First-principles data

At the GGA-PBEsol level, a V(Al)^0 center (site 4 of 10) in Al10Sb5PAs4 (P1, #1) (40-atom cell, chemical potentials of the pure elements) (remark: doubtful) shows a formation energy of 2.9 eV.
According to GGA-PBEsol, a V(H)^0 center (site 1 of 2) in α-LiH2N (simulation box of 32 atoms) (remark: doubtful) has a largest spin moment on one atom of 0.229 μB.
At the MACE-MPA-0 (machine-learned potential) level, BaCdOSe (Pm, #6) shows a volume of 25 Å³/atom.
According to PBE0@PBE, GeS (R3m, #160) (remark: doubtful: the step to a band edge, which was taken from another method's bands, may not hold here) has a theoretical widest gap near the Fermi level of 0.447 eV and a theoretical gap between filled and empty levels of 0.447 eV. When GeS (Pnma) is measured, the band gap is 1.6 eV.
According to PET-MAD-S 1.6 (machine-learned potential), WSeTe (R3m, #160) (remark: doubtful: it includes the strain energy of another functional's geometry) has a formation energy of -0.3 eV/atom.
According to DFT-LDA, rutile VO2 (P4_2/mnm, #136) has a net magnetic moment of 0.3 μB/atom.
At the GGA-PBEsol level, a B(C) center (next to 4 Si) in ordered Sn0.2Si0.8C (I-4, #82) (1-in-20 replacement) shows a lattice constant a of 7.116 Å, a lattice constant c of 4.502 Å, a mean distance from the doped site to its 4 nearest neighbours of 1.973 Å and a change in volume per atom of 1.151 %.
According to HSE06 hybrid DFT, BaAgBi (P6_3/mmc, #194) has a theoretical band gap of 0.0 eV.
At the GGA-PBE level, ordered TiSi0.75Ge0.25 (Fmmm, #69) shows a lattice constant a of 7.315 Å, a lattice constant b of 7.613 Å and a lattice constant c of 8.638 Å.
According to HSE06@PBE, a 2D slab of BN (P-6m2, #187) (1 ML) has a theoretical band gap of 5.6 eV. When BN (P-6m2) is measured, the optical gap is 5.83 eV (film, 1 layer, UV-vis absorption).
According to GGA-PBEsol, a neutral Pt vacancy in WPt2 (Immm) (27-atom cell, Pt-rich) has a formation energy of 2.7 eV.
At the GGA-PBEsol level, a (100)-oriented surface of CsFe2SiAs (I4mm, #107) (5.5 Å thin film) shows a mean distance to the nearest neighbour of 2.549 Å, a distance between the film's outermost nuclei of 5.570 Å and a shortest distance between two atoms of 2.268 Å.
At the GGA-PBEsol level, hexagonal Ag2O (P-3m1, #164) shows a volume of 14 Å³/atom. When Ag2O (Pn-3m) is measured, the volume is 17.98 Å³/atom (diffraction).
At the PBE+D3(BJ) level, a 2D slab of 1T-HfS2 (thickness of 5 layers) shows a mean electron effective mass of 0.45 m_e.
According to GGA-PBEsol, a (001)-oriented surface of MnWO4 (P2/c, #13) (5.0 Å thin film) has a largest spin moment on one atom of 4.324 μB.
According to DFT-LDA, a 2D slab of Mg3ICl5 (P31m, #157) (1 ML) has an electron affinity of 2.4 eV.
According to GGA-PBEsol, ScGaN2 (P3m1) has a formation energy of -1.1 eV/atom.
According to LAK, a 2D slab of YCl3 (C2/m, #12) (thickness of 2 layers) has an electron affinity of 3.3 eV.
At the r2SCAN meta-GGA level, a V(N)^0 center (site 2 of 3) in ordered Sc0.8In0.2N (R-3m, #166) (simulation box of 30 atoms) shows a theoretical widest gap near the Fermi level of 0.543 eV and a theoretical gap between filled and empty levels of 0.000 eV.
According to GGA-PBE, a V(Ge)^0 center (site 4 of 7) in PbGe7 (P3m1, #156) (supercell of 32 atoms, under germanium-rich conditions) has a formation energy of 0.0 eV.
At the HSE06@PBE level, a 2D slab of MoO3-II (P2_1/m, #11) (thickness of 2 layers) shows an ionization energy of 9.6 eV. Measurements on MoO3 (Pnma) find an ionisation energy of 9.5 eV.
According to r2SCAN+D3(BJ), an Ag(Zn) center (site 5 of 5) in MgZn5O6 (Cm, #8) (1-in-15 replacement) (remark: doubtful: it includes the strain energy of another functional's geometry) has a substitution energy of 4.3 eV.
According to DFT-LDA, a (010)-oriented surface of Ga2AlAs3 (Imm2, #44) (6.1 Å thin film) (remark: doubtful: it includes the strain energy of another functional's geometry) has a surface energy of 0.8 J/m2.
According to r2SCAN meta-GGA, a V(La)^0 center (site 1 of 3) in LaY (R3m, #160) (simulation box of 24 atoms) has a density of states within about 0.4 eV of the Fermi level of 1.522 states/eV per atom.